PET-OMAD-S (machine-learned potential) run on Nb3Ru (Immm) finished: energy relative to the P4/mmm structure = 14.63 meV/atom
r2SCANh run on AuAsO4 (C2/c) finished: calculated smallest direct gap = 3.291 eV
PBEsol run on Ta4Nb2C5N (Cm) finished: density of states within about 0.4 eV of the Fermi level = 0.676 states/eV per atom, shear modulus (Hill average) = 155.5 GPa, Young's modulus (Hill average) = 399.4 GPa, highest zone-centre vibration of the computed cell = 587.9 cm⁻¹, energy of mixing from Ta2NbN3 and Ta2NbC3 in the Amm2 structure = -8.192 meV/atom, Poisson's ratio (Hill average) = 0.284
r2SCAN run on Cu2MgSnSe4 (I-42m) finished: volume = 24.0 Å³/atom
r2SCAN+rVV10+SOC run on pyrochlore Lu2Ti2O7, -0.5% uniaxial strain along [001] finished: energy relative to the unstrained cell = 0.282 meV/atom, uniaxial stress, positive in tension = -1.604 GPa
r2SCAN run on Nb3B4 (Immm), +3% shear strain between [010] and [001] (remark: without LO-TO splitting) finished: highest zone-center phonon frequency = 749 cm-1
HLE17 run on KIO3 (Pmn2_1) finished: calculated smallest direct gap = 3.214 eV; vs measured: KIO3 (P1): optical gap = 4.02 eV (single crystal, 298 K, optical absorption edge)
PBEsol run on Ge9Si (I-4) finished: shear modulus (Hill average) = 49.97 GPa, Young's modulus (Hill average) = 121.1 GPa, elastic constant C11 = 128.1 GPa, elastic constant C12 = 36.73 GPa, elastic constant C13 = 45.46 GPa, elastic constant C33 = 119.5 GPa
r2SCAN run on Hf4SiC2S (P-6m2) finished: density of states within about 0.2 eV of the Fermi level = 0.337 states/eV per atom
r2SCAN run on CaV2Ga4 (I4/mmm) finished: volume = 16.2 Å³/atom
sX-LDA run on r-BN, -1% uniaxial strain along [11-20] finished: calculated band gap = 4.99 eV; vs measured: unstrained BN (3-layer polytype, R3m): optical gap = 5.95 eV (8 K, micro-photoluminescence)
r2SCAN+rVV10 run on NiCuAl2 (P-6m2) finished: density of states within about 0.2 eV of the Fermi level = 0.367 states/eV per atom, mean Fermi velocity = 5.994 10⁵ m/s, Drude plasma energy (mean over directions) = 6.128 eV, Drude plasma energy (in the basal plane) = 5.419 eV, Drude plasma energy (along c) = 7.344 eV, resistivity times mean free path, ρλ (mean over directions) = 10.28 10⁻¹⁶ Ω m²
PBEsol run on Gd2Co2Si5Ge (Amm2) finished: bulk modulus = 128 GPa
SCAN run on Zn2CdS2Se (Cmc2_1) (remark: doubtful: it includes the strain energy of another functional's geometry) finished: formation energy = -0.84 eV/atom
BLYP run on HfZrPtTeS5 (Cm) (remark: doubtful: it includes the strain energy of another functional's geometry) finished: formation energy = -1.09 eV/atom
r2SCAN+D3(BJ) run on CaBi2ZrO6 (R3), at 6 GPa finished: lowest optical phonon at the zone centre (negative if imaginary) = 87.48 cm⁻¹, mean electronic relative permittivity = 5.402, long-wavelength refractive index (mean over directions) = 2.324, birefringence (extraordinary less ordinary index) = -0.080